Formula & Symmetry & observed & Functional & Remark & Maximum zone-center phonon frequency (no LO-TO splitting) [cm⁻¹] \\
\hline
NaInS₂ & R-3m, rhombohedral & NaInS2 (rhombohedral layered, R-3m): highest zone-centre phonon 293 cm⁻¹ (film, 300 K, Raman) & DFT (PBEsol) & without LO-TO splitting & 284 \\
Na₂SiSe₃ & Cmc2₁, orthorhombic & - & DFT (PBEsol) & without LO-TO splitting & 454 \\
Ti₆RuRh & I4/mmm, tetragonal & - & hybrid DFT (HSE06) & without LO-TO splitting & 307 \\
Ti3Co4 & I4/mmm & - & SevenNet-l3i5 (machine-learned potential) & doubtful: it relaxed to a cell whose proportions differ from the given one's by over 8%; without LO-TO splitting & 275 \\
Ag₃Cd₂SbO₆ & C2/m, monoclinic & - & MACE-MPA-0 (machine-learned potential) & without LO-TO splitting & 585 \\
MnRhCoSi & F-43m & - & MACE-MPA-0 (machine-learned potential) & without LO-TO splitting & 291 \\
Ge₂BiSbSe₆ & Cm, monoclinic & - & PET-MAD-S 1.6 (machine-learned potential) & without LO-TO splitting & 196 \\
TaW₂Ti₄Cu₂ & C2/m, monoclinic & - & MACE-MPA-0 (machine-learned potential) & without LO-TO splitting & 234 \\